| compound | symmetry | system | functional | V/N [Å3/atom] | measured |
|---|---|---|---|---|---|
| cubic Al1 Pt7 | Fm3̄m | at 4 GPa | r²SCAN+SOC | 15 | - |
| monoclinic F1 O1 P1 | P2₁ | - | LDA | 14 | - |
| hexagonal O6 Ti1 W2 | P6̄m2 | - | rVV10 | 12 | - |
| rock-salt CdTe | Fm3̄m | -1.5% biaxial strain in the (111) plane | PET-MAD-S 1.6 (machine-learned potential) | 28 | unstrained CdTe (F-43m): volume 34.01 Å³/atom (diffraction) |
| Nb6Mg3Ag | Amm2 | - | PBEsol | 18 | - |
| Zr2TaMn3 | P4/mmm | - | SevenNet-l3i5 (machine-learned potential) | 16 | - |
| C10H4F3NO2S | P21/c | at 8 GPa | r²SCAN+D3(BJ) | 9 | C10H4F3NO2S (P21/c) at ambient pressure: volume 11.35 Å³/atom (120 K, diffraction) |
| rhombohedral Ag1 As1 I6 Li2 | R3̄ | at 4 GPa | SevenNet-l3i5 (machine-learned potential) | 28 | - |
| tetragonal Al3 Co4 Ti1 | I4/mmm | at 6 GPa | EAM (force field) | 13 | - |
| HgCdS2 | R3m | - | r2SCAN | 26 | - |
| orthorhombic Cd5 Fe1 Zr6 | Immm | at 2 GPa | PBEsol | 20 | - |
| Ti2VRuN4 | P-6m2 | - | HSE03 | 9 | - |
| CsHgZnSe2 | Cmme | - | PBEsol | 31 | - |
| monoclinic Ge1 Mg3 O8 Sn4 | Pm | - | rev-vdW-DF2 | 16 | - |
| hexagonal Co1 In8 | P6̄2m | - | PET-OMat-S (machine-learned potential) | 25 | - |
| Te2Se | R3m | at 1 GPa | r²SCAN+D3(BJ) | 30 | - |